DFT results

[PBEsol] U2RuGa8 (space group #123), +2.4% uniaxial strain along [001] (remark: not the ground state): unit cell dimension a = 4.213 angstrom, c-axis length = 11.13 angstrom, density = 9.544 g/cm3, average distance from each atom to its closest neighbor = 2.756 angstrom, minimum first-shell distance around U = 2.948 angstrom, longest U–neighbour distance in the first coordination sphere = 3.438 angstrom [lab value: unstrained U2RuGa8 (P4/mmm): a = 4.293, c = 11.059 Å (diffraction)]
[PBEsol] ordered BaPdSe0.5S1.5 (space group #2): ΔE vs. Pm order = -3.558 meV atom⁻¹